Simulation summary

When S8SnTi2Zr (C2/m, monoclinic) (-1.5% uniaxial strain along [100]) is calculated with GFN1-xTB (tight binding) (remark: doubtful: it relaxed to a cell whose proportions differ from the given one's by over 8%), the volume is 17.9 Å³/atom.

When rhombohedral BiFeO3 (R3c, rhombohedral) (at 2 GPa) is calculated with PBEsol+U, the magnetic moment is 0.00 μB/atom. When BiFeO3 (perovskite) is measured, the saturation moment per atom is 0.01 μB (in a saturating field, 5 K, weak ferromagnetism of canted antiferromagnet, epitaxial film, SQUID magnetometry).

When Sb2Te3 (R-3m) is calculated with PET-MAD-S 1.6+D3(BJ) (machine-learned potential) (remark: without LO-TO splitting), the highest zone-center phonon is 179 cm-1. In experiments on Sb2Te3 (R-3m), the highest zone-centre phonon is 165 cm⁻¹ (rhombohedral, Raman spectroscopy).

We ran DFT (PBE) on MnP-type IrSi (Pnma, orthorhombic) (+4.5% shear strain between [100] and [010]) and found that its mean distance to the nearest neighbour is 2.406 Å, its shortest distance from Ir to its first shell of neighbours is 2.406 Å and its longest distance from Ir to its first shell of neighbours is 2.644 Å.

When TaWTi6C8 (P2/m) (-2.25% uniaxial strain along [010]) is calculated with GFN1-xTB (tight binding), the energy relative to the unstrained cell is 5.985 meV/atom and the uniaxial stress, positive in tension is -9.399 GPa.

We ran DFT (PBE) on AgBF4 (Cmcm, orthorhombic) and found that its electron effective mass is 0.63 m_e.

When Hf3SiO8 (Cmmm) (Pmmn order) is calculated with DFT (PBE), the formation energy is -3.26 eV/atom.

We ran rigid-ion Morse (force field) on Sc2O3 (C2/m) (-1.2% uniaxial strain along [001]) and found that its energy relative to the unstrained cell is 1.394 meV/atom and its uniaxial stress, positive in tension is -3.043 GPa.